Calculated properties

Q: What does HSE06 give for BeZnSe₂ (I4̄2d)?
A: The lattice thermal conductivity along a at 300 K by the Boltzmann equation in HSE06 is 17.83 W/(m K), the lattice thermal conductivity along b at 300 K by the Boltzmann equation in HSE06 is 17.83 W/(m K), the lattice thermal conductivity along c at 300 K by the Boltzmann equation in HSE06 is 18.15 W/(m K), the free path beyond which half of the heat is carried at 300 K by the Boltzmann equation in HSE06 is 172.4 nm, the mean lattice thermal conductivity with one isotope of each element at 300 K by the Boltzmann equation in HSE06 is 19.22 W/(m K) and the share of the heat-carrying phonons' scattering that is by four-phonon collisions at 300 K by the Boltzmann equation in HSE06 is 8.0 %.

Task: estimate the HSE06 result for AlO₂H (Pmn2₁).
Answer: lattice thermal conductivity along a at 300 K by the Boltzmann equation in HSE06 38.53 W/(m K), lattice thermal conductivity along b at 300 K by the Boltzmann equation in HSE06 21.10 W/(m K), lattice thermal conductivity along c at 300 K by the Boltzmann equation in HSE06 22.91 W/(m K), free path beyond which half of the heat is carried at 300 K by the Boltzmann equation in HSE06 23.6 nm, mean lattice thermal conductivity with one isotope of each element at 300 K by the Boltzmann equation in HSE06 27.65 W/(m K) and share of the heat-carrying phonons' scattering that is by four-phonon collisions at 300 K by the Boltzmann equation in HSE06 5.0 %
As measured, AlO2H (Pmn21) has a thermal conductivity of 10.9 W/(m K) (polycrystal, 295 K, time-domain thermoreflectance).

Task: estimate the HSE06+D3 result for Sn₃Te₄ (R3̄m) (remark: without scattering by electrons; metallic, and in good metals electrons carry most of the heat; the lattice part leaves out scattering by electrons, so may be too high).
Answer: lattice thermal conductivity along a at 300 K by the Boltzmann equation in HSE06 2.53 W/(m K), lattice thermal conductivity along b at 300 K by the Boltzmann equation in HSE06 2.53 W/(m K), lattice thermal conductivity along c at 300 K by the Boltzmann equation in HSE06 1.18 W/(m K), lattice thermal conductivity in its best direction at 300 K by the Boltzmann equation in HSE06 2.53 W/(m K) and mean lattice thermal conductivity with one isotope of each element at 300 K by the Boltzmann equation in HSE06 2.11 W/(m K)

Task: estimate the HSE06 result for beta-B2O3 (Cmc21).
Answer: lattice thermal conductivity along a at 300 K by the Boltzmann equation in HSE06 127.43 W/(m K), lattice thermal conductivity along b at 300 K by the Boltzmann equation in HSE06 111.51 W/(m K), lattice thermal conductivity along c at 300 K by the Boltzmann equation in HSE06 128.08 W/(m K), free path beyond which half of the heat is carried at 300 K by the Boltzmann equation in HSE06 183.0 nm, mean lattice thermal conductivity with one isotope of each element at 300 K by the Boltzmann equation in HSE06 125.60 W/(m K) and share of the heat-carrying phonons' scattering that is by four-phonon collisions at 300 K by the Boltzmann equation in HSE06 2.2 %
In the lab, B2O3 (amorphous) shows a thermal conductivity of 0.58 W/(m K) (300 K).

Q: What does HSE06 give for GaZnAgS₃ (Cm)?
A: The lattice thermal conductivity along a at 300 K by the Boltzmann equation in HSE06 is 3.44 W/(m K), the lattice thermal conductivity along b at 300 K by the Boltzmann equation in HSE06 is 4.42 W/(m K), the lattice thermal conductivity along c at 300 K by the Boltzmann equation in HSE06 is 3.50 W/(m K), the free path beyond which half of the heat is carried at 300 K by the Boltzmann equation in HSE06 is 170.5 nm, the mean lattice thermal conductivity with one isotope of each element at 300 K by the Boltzmann equation in HSE06 is 3.89 W/(m K) and the share of the heat-carrying phonons' scattering that is by four-phonon collisions at 300 K by the Boltzmann equation in HSE06 is 25.1 %.

Task: estimate the HSE06 result for ilmenite NaSbO₃.
Answer: lattice thermal conductivity along a at 300 K by the Boltzmann equation in HSE06 12.29 W/(m K), lattice thermal conductivity along b at 300 K by the Boltzmann equation in HSE06 12.29 W/(m K), lattice thermal conductivity along c at 300 K by the Boltzmann equation in HSE06 3.13 W/(m K), free path beyond which half of the heat is carried at 300 K by the Boltzmann equation in HSE06 42.5 nm, mean lattice thermal conductivity with one isotope of each element at 300 K by the Boltzmann equation in HSE06 9.26 W/(m K) and share of the heat-carrying phonons' scattering that is by four-phonon collisions at 300 K by the Boltzmann equation in HSE06 8.4 %

Q: What does HSE06 give for InSmS₃ (Pmc2₁)?
A: The lattice thermal conductivity along a at 300 K by the Boltzmann equation in HSE06 is 3.92 W/(m K), the lattice thermal conductivity along b at 300 K by the Boltzmann equation in HSE06 is 1.65 W/(m K), the lattice thermal conductivity along c at 300 K by the Boltzmann equation in HSE06 is 2.84 W/(m K), the free path beyond which half of the heat is carried at 300 K by the Boltzmann equation in HSE06 is 34.8 nm, the mean lattice thermal conductivity with one isotope of each element at 300 K by the Boltzmann equation in HSE06 is 2.83 W/(m K) and the share of the heat-carrying phonons' scattering that is by four-phonon collisions at 300 K by the Boltzmann equation in HSE06 is 7.2 %.

Q: What does HSE06 give for V₂Ni₂O₇ (P2₁/c) (remark: without scattering by spins)?
A: The lattice thermal conductivity along a at 300 K by the Boltzmann equation in HSE06 is 6.15 W/(m K), the lattice thermal conductivity along b at 300 K by the Boltzmann equation in HSE06 is 7.55 W/(m K), the lattice thermal conductivity along c at 300 K by the Boltzmann equation in HSE06 is 6.65 W/(m K), the mean lattice thermal conductivity with one isotope of each element at 300 K by the Boltzmann equation in HSE06 is 6.88 W/(m K) and the lattice thermal conductivity in its best direction at 300 K by the Boltzmann equation in HSE06 is 7.55 W/(m K).

Q: What does HSE06 give for CdMgTe₂ (P4̄m2)?
A: The lattice thermal conductivity along a at 300 K by the Boltzmann equation in HSE06 is 6.68 W/(m K), the lattice thermal conductivity along b at 300 K by the Boltzmann equation in HSE06 is 6.68 W/(m K), the lattice thermal conductivity along c at 300 K by the Boltzmann equation in HSE06 is 5.69 W/(m K), the free path beyond which half of the heat is carried at 300 K by the Boltzmann equation in HSE06 is 110.5 nm, the mean lattice thermal conductivity with one isotope of each element at 300 K by the Boltzmann equation in HSE06 is 6.52 W/(m K) and the share of the heat-carrying phonons' scattering that is by four-phonon collisions at 300 K by the Boltzmann equation in HSE06 is 20.5 %.

Q: What does HSE06 give for La₂SiN₃ (Cmce) (remark: without scattering by electrons; metallic, and in good metals electrons carry most of the heat; the lattice part leaves out scattering by electrons, so may be too high)?
A: The lattice thermal conductivity along a at 300 K by the Boltzmann equation in HSE06 is 2.19 W/(m K), the lattice thermal conductivity along b at 300 K by the Boltzmann equation in HSE06 is 1.23 W/(m K), the lattice thermal conductivity along c at 300 K by the Boltzmann equation in HSE06 is 1.18 W/(m K), the mean lattice thermal conductivity with one isotope of each element at 300 K by the Boltzmann equation in HSE06 is 1.54 W/(m K) and the lattice thermal conductivity in its best direction at 300 K by the Boltzmann equation in HSE06 is 2.19 W/(m K).

Task: estimate the HSE06 result for AlScO₃ (R3̄).
Answer: lattice thermal conductivity along a at 300 K by the Boltzmann equation in HSE06 15.28 W/(m K), lattice thermal conductivity along b at 300 K by the Boltzmann equation in HSE06 15.28 W/(m K), lattice thermal conductivity along c at 300 K by the Boltzmann equation in HSE06 15.55 W/(m K), free path beyond which half of the heat is carried at 300 K by the Boltzmann equation in HSE06 45.0 nm, mean lattice thermal conductivity with one isotope of each element at 300 K by the Boltzmann equation in HSE06 15.38 W/(m K) and share of the heat-carrying phonons' scattering that is by four-phonon collisions at 300 K by the Boltzmann equation in HSE06 3.0 %

Q: What does HSE06 give for Mg2GaAsN4 (Pmn21)?
A: The lattice thermal conductivity along a at 300 K by the Boltzmann equation in HSE06 is 68.24 W/(m K), the lattice thermal conductivity along b at 300 K by the Boltzmann equation in HSE06 is 46.21 W/(m K), the lattice thermal conductivity along c at 300 K by the Boltzmann equation in HSE06 is 66.82 W/(m K), the free path beyond which half of the heat is carried at 300 K by the Boltzmann equation in HSE06 is 288.3 nm, the mean lattice thermal conductivity with one isotope of each element at 300 K by the Boltzmann equation in HSE06 is 62.51 W/(m K) and the share of the heat-carrying phonons' scattering that is by four-phonon collisions at 300 K by the Boltzmann equation in HSE06 is 2.1 %.